| Crystal | Space group | System | Theory | Result | measured |
|---|---|---|---|---|---|
| Zr5VSb2 | I4/mcm | (210) surface | r2SCAN meta-GGA | surface energy per unit area 1.46 J/m2 | - |
| Na₇Cd₂ | P3̄m1, No. 164 | - | r2SCAN+rVV10 | intermediate-to-maximum principal plasma frequency ratio 1; total solar absorptance of a smooth, flat surface 16 %; daylight transmittance at a film thickness of 10 nm 58 %; LSPR quality factor −ε′/ε″ (λ = 633 nm) 2.93; R at 633 nm 85 %; 633 nm reflectivity contrast between light polarizations 3 points | - |
| Y₂SnSe | R3̄m, No. 166 | - | r2SCAN meta-GGA | density 5.69 g/cc; energy above the convex hull of competing phases 33 meV atom⁻¹; crystal binding energy relative to isolated atoms 4.95 eV/atom; density of states at the Fermi level 0.23 per eV per atom | - |
| beta′-AgZn | - | - | r2SCAN meta-GGA | formation energy per atom -0.03 eV/atom | formation enthalpy = -13 kJ/mol |